Within GGA-PBE, fcc Ti (at 12 GPa) is found to have a D(E) averaged from about 0.2 eV below to about 0.2 eV above E_F of 1.541 states/eV per atom, an avg. Fermi velocity v_F of 3.805 10⁵ m/s, an isotropically averaged Drude plasma energy of 6.403 eV and a ρ_0λ averaged over transport directions of 4.965 10⁻¹⁶ Ω m². Measurements on Ti (P63/mmc) at ambient pressure find a plasma energy of 2.52 eV (Drude fit by eye to infrared optical constants).